Simulation summary

Q: What does r2SCAN give for Cu5Sn (R32)?
A: The ρλ along the c-axis is 11.54 10⁻¹⁶ Ω m².

Task: estimate the PBEsol result for Nb3Au (Pm-3n) (+1.5% biaxial strain in the (111) plane).
Answer: electronic DOS in a window of about ±0.2 eV centered on the Fermi energy 1.389 states/eV per atom, total energy per atom referenced to zero strain 5.057 meV atom⁻¹ and average of the two in-plane principal stresses (tension taken as positive) 3.179 GPa

Task: estimate the HISS result for Zr2VCr (R-3m).
Answer: electronic DOS in a window of about ±0.4 eV centered on the Fermi energy 0.510 states/eV per atom, spin polarisation of the electronic states near the Fermi level -22.35 % and largest single-site spin moment (m_max) 3.840 μ_B

Q: What does HSE12s give for YTi2Al4 (I4/mmm)?
A: The electronic DOS in a window of about ±0.2 eV centered on the Fermi energy is 0.681 states/eV per atom.

Task: estimate the PBEsol result for Au3Cu (Pmm2).
Answer: cell volume per atom 15.8 Å^3/atom
In experiments on Au3Cu (Pm-3m), the volume is 15.76 Å³/atom (diffraction).

Task: estimate the LDA result for MoRu3 (Pmmn).
Answer: electronic DOS in a window of about ±0.2 eV centered on the Fermi energy 0.979 states/eV per atom

Q: What does PBEsol give for BaSr2SnC (P4/mmm)?
A: The elastic stiffness c33 is 39.38 GPa, the elastic stiffness c44 is 25.05 GPa, the polarization-averaged intraband plasma energy is 3.773 eV, the bare in-plane plasma frequency ωp,ab is 2.236 eV, the bare c-axis plasma frequency ωp,c is 5.719 eV and the orientation-averaged ρλ product is 16.73 10⁻¹⁶ Ω m².

Q: What does WC give for Ti3WAl2 (P4/mmm)?
A: The computed E_gap is 0.00 eV.

Q: What does HSE06 give for MnFeNiGa (F-43m) (at 10 GPa) (remark: doubtful: the run may have ended in a false, metastable or unconverged electronic or spin state)?
A: The largest single-site spin moment (m_max) is 3.811 μ_B.

Task: estimate the PBEsol result for In2Al2SbAs3 (P-4m2) (-1.5% uniaxial strain along [001]).
Answer: lowest optical phonon frequency at Γ (imaginary shown as negative) 34.37 cm^-1

Q: What does MACE-MPA-0 (machine-learned potential) give for W2Mo2GeSi7 (P4mm)?
A: The bulk modulus K is 259 GPa.

Q: What does PBEsol+D3(BJ) give for LiGaS2 (P-4m2)?
A: The formation energy from the elements is -1.11 eV per atom.

Q: What does r2SCAN give for SrAg2S2 (I41/amd) (-1% strain applied along the [110] axis) (remark: without LO-TO splitting)?
A: The maximum zone-center phonon frequency (no LO-TO splitting) is 338 cm^-1.

Q: What does HSE06 give for Ta4Nb4MnFe (Cmmm) (+2.4% strain applied along the [010] axis)?
A: The computed E_gap is 0.00 eV.

Task: estimate the r2SCAN result for ZnCu (P-6m2).
Answer: ρph(300 K) in the ab plane 4.690 μΩ-cm, c-axis resistivity due to electron-phonon scattering at room temperature 3.487 μΩ-cm, EPC constant λ 0.301 and mean free path le of conduction electrons at room temperature 19.49 nm
Measurements on ZnCu (Pm-3m) find a resistivity of 5 μΩ cm.

Q: What does r2SCAN+D3(BJ)-ATM give for Al5As4Sb (Imm2)?
A: The mh* (harmonic average over directions) is 0.342 m0.

Task: estimate the AM05 result for Mg4BiAsN6 (Cm) (same cell size and shape as Mg4BiSbN6).
Answer: computed minimum direct band gap 1.120 eV

Q: What does SCAN give for VFeCoGa (F-43m) (+1.6% biaxial strain in the (001) plane, other dimensions held) (remark: doubtful)?
A: The electronic DOS in a window of about ±0.2 eV centered on the Fermi energy is 0.617 states/eV per atom, the average band velocity magnitude at EF is 2.233 10⁵ m/s, the spin polarisation of the electronic states near the Fermi level is 35.79 % and the largest single-site spin moment (m_max) is 1.273 μ_B.

Q: What does PBEsol give for Ga2Se5 (I4/m) (remark: without LO-TO splitting)?
A: The maximum zone-center phonon frequency (no LO-TO splitting) is 289 cm^-1.

Task: estimate the r2SCAN result for ZrVB4 (P6/mmm) (2/2 superlattice).
Answer: theoretical density 5.709 g cm⁻³, average nearest-neighbour interatomic distance 1.990 angstrom, length of lattice vector a 3.080 angstrom, c-axis lattice parameter 13.13 angstrom, Zr–neighbour distance averaged over the 12 closest atoms 2.530 angstrom and V–neighbour distance averaged over the 12 closest atoms 2.316 angstrom

Q: What does PET-MAD-S 1.6 (machine-learned potential) give for CaLaIrCu (Amm2)?
A: The Hill shear modulus is 23.08 GPa, the VRH-averaged elastic modulus E is 61.40 GPa, the Poisson's ratio (Voigt–Reuss–Hill average) is 0.330, the aggregate compressional wave velocity VP is 3.434 km/s, the isotropic aggregate VS is 1.729 km/s and the θD from elastic constants is 201.9 K.

Q: What does HSE06 give for RuPt4 (I4/m)?
A: The computed E_gap is 0.00 eV.

Task: estimate the LDA result for In2AlNSb2 (P3m1) (at 6 GPa).
Answer: cell volume per atom 22.9 Å^3/atom

Task: estimate the HSE06 result for LuSbO4 (I41/a).
Answer: cell volume per atom 12.1 Å^3/atom

Q: What does PBEsol give for Cd2Ge (Fm-3m)?
A: The lowest optical phonon frequency at Γ (imaginary shown as negative) is 96.70 cm^-1.

Q: What does optPBE-vdW give for Cu2Al2SO3 (Cm)?
A: The formation energy from the elements is -1.78 eV per atom.

Task: estimate the PBEsol result for Nb4TiMo (P-3m1).
Answer: ρλ along the c-axis 5.674 10⁻¹⁶ Ω m²

Task: estimate the r2SCAN result for Li2Ca4PNSe2 (I4/mmm).
Answer: theoretical density 2.871 g cm⁻³, average nearest-neighbour interatomic distance 2.418 angstrom, length of lattice vector a 7.219 angstrom, c-axis lattice parameter 8.370 angstrom, N–neighbour distance averaged over the 2 closest atoms 1.904 angstrom and P–neighbour distance averaged over the 2 closest atoms 2.281 angstrom

Task: estimate the DD-r2SCANH result for Cs2CaClI3 (Immm).
Answer: computed E_gap 6.66 eV

Task: estimate the HSE06+D3(BJ) result for BiAsS (C2/m) (at 1 GPa).
Answer: cell volume per atom 23.6 Å^3/atom

Task: estimate the LDA result for L12 HfPt3 (Pm-3m) (-1.5% biaxial strain in the (001) plane).
Answer: electronic DOS in a window of about ±0.2 eV centered on the Fermi energy 0.085 states/eV per atom, total energy per atom referenced to zero strain 9.425 meV atom⁻¹ and average of the two in-plane principal stresses (tension taken as positive) -6.676 GPa

Task: estimate the TASK result for GaAlAsBi (P3m1) (on the lattice of GaAlAsSb).
Answer: electronic DOS in a window of about ±0.2 eV centered on the Fermi energy 0.027 states/eV per atom